crystal & space group & case & method & remark & result & measured \\
\hline
orthorhombic Sc$_{3}$Nb$_{3}$Bi$_{2}$ & Amm2 & at 2 GPa & rSCAN & - & density of states within about 0.2 eV of the Fermi energy 0.792 states/eV per atom & - \\
tetragonal Pd$_{2}$GeSi & P4mm & +0.75% shear strain between [110] and [001] & DFT (PBEsol) & - & density of states within about 0.2 eV of the Fermi energy 0.243 states/eV per atom; Fermi-surface average of v$_{F}$ 7.390 10⁵ m/s; E$_{strain}$ 0.197 meV atom⁻¹; τ$_{shear}$ 0.564 GPa & - \\
Li2AgNbO4 & P-6m2 & at 12 GPa & AM05 & - & density of states within about 0.2 eV of the Fermi energy 0.183 states/eV per atom & - \\
tetragonal La$_{2}$Mn$_{2}$O$_{3}$Se$_{2}$ & I4/mmm & spins ferromagnetic & DFT (PBE) & - & density of states within about 0.2 eV of the Fermi energy 0.247 states/eV per atom; spin polarisation in the vicinity of the Fermi level 36.56 %; highest spin moment of any atom 4.225 Bohr magnetons & La2Mn2O3Se2 (I4/mmm): ordered moment 4.223 μB (for Mn, 12 K, time-of-flight neutron powder diffraction) \\
rhombohedral GeGa$_{2}$Te$_{4}$ & R3m & - & rev-vdW-DF2 & - & density of states within about 0.2 eV of the Fermi energy 0.298 states/eV per atom & - \\
tetragonal La$_{2}$CuS$_{4}$ & I4/mmm & - & DFT (PBE) & doubtful & density of states within about 0.2 eV of the Fermi energy 0.182 states/eV per atom & - \\
tetragonal Ba$_{2}$Hg$_{3}$As$_{2}$O$_{2}$ & I4/mmm & - & DFT (PBEsol) & doubtful & density of states within about 0.2 eV of the Fermi energy 0.109 states/eV per atom & - \\
Nb2AsP & Imm2 & - & DFT (PBE) & doubtful & density of states within about 0.2 eV of the Fermi energy 0.172 states/eV per atom; Fermi-surface average of v$_{F}$ 3.120 10⁵ m/s & - \\
tetragonal Sr$_{2}$TiTaO$_{6}$ & P4/mmm & - & r2SCAN meta-GGA & - & density of states within about 0.2 eV of the Fermi energy 0.216 states/eV per atom & - \\
L12 LaSn$_{3}$ & - & - & r2SCAN meta-GGA & doubtful & density of states within about 0.2 eV of the Fermi energy 0.558 states/eV per atom; Fermi-surface average of v$_{F}$ 6.595 10⁵ m/s & - \\
monoclinic W$_{2}$As$_{3}$ & C2/m & -0.8% uniaxial strain along [100] & DFT (PBE) & - & density of states within about 0.2 eV of the Fermi energy 0.373 states/eV per atom; E$_{strain}$ 0.477 meV atom⁻¹; uniaxial normal stress (compression negative) -1.049 GPa & - \\
tetragonal SiTi & I-4m2 & - & DFT (PBEsol) & - & density of states within about 0.2 eV of the Fermi energy 0.394 states/eV per atom; Fermi-surface average of v$_{F}$ 4.028 10⁵ m/s & - \\
orthorhombic HfTiN & Cmmm & +1.2% uniaxial strain along [010] & rev-vdW-DF2 & - & density of states within about 0.2 eV of the Fermi energy 0.458 states/eV per atom & - \\
cubic LaAuCdCu & F-43m & - & DFT (PBEsol) & - & density of states within about 0.2 eV of the Fermi energy 0.879 states/eV per atom; Fermi-surface average of v$_{F}$ 4.563 10⁵ m/s & - \\
trigonal PdNiAgIn$_{2}$ & P3m1 & +1.5% biaxial strain in the (0001) plane & DFT-LDA & - & density of states within about 0.2 eV of the Fermi energy 0.513 states/eV per atom & - \\
cubic CaSi$_{2}$ & Fm-3m & - & rVV10 & - & density of states within about 0.2 eV of the Fermi energy 0.410 states/eV per atom; Fermi-surface average of v$_{F}$ 5.433 10⁵ m/s; ΔE relative to R-3m 821.2 meV atom⁻¹ & - \\